PBEsol run on LaYPt2 (Amm2), +0.8% biaxial strain in the (001) plane finished: density of states within about 0.2 eV of the Fermi energy = 0.648 states/eV per atom, mean Fermi velocity ⟨v_F⟩ = 4.880 10⁵ m/s, energy relative to the unstrained structure = 1.270 meV atom⁻¹, average in-plane stress (tensile positive) = 1.105 GPa
LAK run on VGaFe2 (P4/mmm, No. 123) (remark: doubtful: a missing or small moment may come from starting with too little spin, or none) finished: density of states within about 0.2 eV of the Fermi energy = 0.094 states/eV per atom
PBEsol run on ZrTi2AgN (P4/mmm, No. 123) finished: density of states within about 0.2 eV of the Fermi energy = 0.865 states/eV per atom, G_H = 87.83 GPa, modulus of elasticity (Hill average) = 225.2 GPa, C11 = 313.3 GPa, C12 = 110.9 GPa, C13 = 89.04 GPa
vdW-DF2 run on RbKSn2Sb2 (P4mm) finished: density of states within about 0.2 eV of the Fermi energy = 0.518 states/eV per atom
r2SCAN+D3(BJ) run on TaS2 (R-3m, No. 166), uniaxial strain ∥ [1-100]: -2.4%, transverse dimensions constant finished: density of states within about 0.2 eV of the Fermi energy = 0.469 states/eV per atom, mean Fermi velocity ⟨v_F⟩ = 5.591 10⁵ m/s, energy relative to the unstrained structure = 6.382 meV atom⁻¹, uniaxial stress (tension positive) = -4.496 GPa
LDA run on TaW3 (Immm, No. 71), +2% isotropic strain within the (001) plane finished: density of states within about 0.2 eV of the Fermi energy = 0.379 states/eV per atom, mean Fermi velocity ⟨v_F⟩ = 7.852 10⁵ m/s, energy relative to the unstrained structure = 18.54 meV atom⁻¹, average in-plane stress (tensile positive) = 9.187 GPa
HSE06 run on Heusler TaCo2Al, [110] axis strained uniaxially by -0.75% finished: density of states within about 0.2 eV of the Fermi energy = 0.147 states/eV per atom, spin polarization ratio near the Fermi energy = 88.22 %, max. atomic spin moment m_s = 1.371 μB, energy relative to the unstrained structure = 0.782 meV atom⁻¹, uniaxial stress (tension positive) = -2.513 GPa [measured: unstrained TaCo2Al (Fm-3m): ordered moment = 0.75 μB (for Co)]
LAK run on Au2Cu3 (I4/mmm, No. 139) finished: density of states within about 0.2 eV of the Fermi energy = 0.271 states/eV per atom
mBEEF run on α-Sn (Fd-3m), +2% biaxial strain in the (111) plane, other dimensions held finished: density of states within about 0.2 eV of the Fermi energy = 0.064 states/eV per atom, energy relative to the unstrained structure = 6.647 meV atom⁻¹, average in-plane stress (tensile positive) = 1.528 GPa
HSE06 run on Nb4AuAlC2 (P-6m2, No. 187) finished: density of states within about 0.2 eV of the Fermi energy = 0.315 states/eV per atom
LAK run on Mn2CoGa (F-43m, No. 216), +1.6% isotropic strain within the (111) plane finished: density of states within about 0.2 eV of the Fermi energy = 0.609 states/eV per atom, mean Fermi velocity ⟨v_F⟩ = 3.485 10⁵ m/s, spin polarization ratio near the Fermi energy = -36.53 %, max. atomic spin moment m_s = 3.674 μB
optB88-vdW run on rutile IrO2, +3.38% shear, axes [100] and [001] finished: density of states within about 0.2 eV of the Fermi energy = 0.507 states/eV per atom, energy relative to the unstrained structure = 3.956 meV atom⁻¹, shear stress = 3.571 GPa
r2SCAN run on Sr2MgCu (P4mm, No. 99), at the lattice parameters of Sr2MgAg finished: density of states within about 0.2 eV of the Fermi energy = 0.572 states/eV per atom, free-carrier plasma energy averaged over all directions = 3.921 eV, bare in-plane plasma frequency ω_p,ab = 3.784 eV, c-axis Drude plasma frequency = 4.182 eV, orientationally averaged ρλ figure of merit = 20.13 10⁻¹⁶ Ω m², basal-plane ρλ = 21.98 10⁻¹⁶ Ω m²
mBEEF run on Nb4Pd (C2/m) finished: density of states within about 0.2 eV of the Fermi energy = 0.834 states/eV per atom
OFR2 run on SrMg2PtZn (I4mm, No. 107) finished: density of states within about 0.2 eV of the Fermi energy = 0.471 states/eV per atom
MS2 run on FeSi (Pm-3m, No. 221), at a pressure of 12 GPa finished: density of states within about 0.2 eV of the Fermi energy = 0.070 states/eV per atom